Li2Ba2BiSb (Imma, No. 74), -1% biaxial strain in the (001) plane / DFT (LDA) / computed band gap 0.3 eV
kesterite Cu2CdSnSe4 / SCAN0 / computed band gap 1.3 eV; vs observed: Cu2CdSnSe4 (I-42m): band gap 0.96 eV
MgCd2Sc6Al3 (C2/m, No. 12) / DFT-HSE06 / computed band gap 0.0 eV
Ni4Au3In3 (P2/m, No. 10) / MS1 / computed band gap 0.0 eV
BaClI (C2/m, No. 12) / LDA (VWN) / computed band gap 4.2 eV
Co2NiAl (P4/mmm, No. 123) / DFT-HSE06 (remark: doubtful: it relaxed to a cell whose proportions differ from the given one's by over 8%) / computed band gap 0.0 eV
Sr2NiTaO6 (Fm-3m, No. 225), spins ferromagnetic / DFT-r2SCAN / computed band gap 0.0 eV
Pt7Cu (Fm-3m, No. 225), +2% biaxial strain in the (001) plane / optB88-vdW / computed band gap 0.0 eV
Cs2AgBiBr6 (Fm-3m, No. 225), +2.4% biaxial strain in the (001) plane / HSE06@PBE / computed band gap 1.9 eV; vs observed: unstrained Cs2AgBiBr6 (Fm-3m): band gap 2.02 eV
SnTeS4 (P2/m) / GLLB-SC / computed band gap 1.4 eV
Pt5Si (P-62m) / DFT-r2SCAN / computed band gap 0.0 eV
Zr3Se5Te (R3), -4.5% biaxial strain in the (0001) plane / HSE06+D3(BJ) / computed band gap 0.0 eV
Mg3Lu4Al (P4/mmm, No. 123), on the lattice of Mg3Sc4Al / MS-B86bl / computed band gap 0.0 eV
Li2ZnGeS4 (I-42m) / PBE0 / computed band gap 4.1 eV; vs observed: Li2ZnGeS4 (α, orthorhombic): band gap 4.07 eV
half-Heusler TiNiGe, +2.4% uniaxial strain along [111], other dimensions held / DFT-HSE06 / computed band gap 0.8 eV
Fe7Ga (I4/mmm), on the lattice of Fe7Sn / TPSS / computed band gap 0.0 eV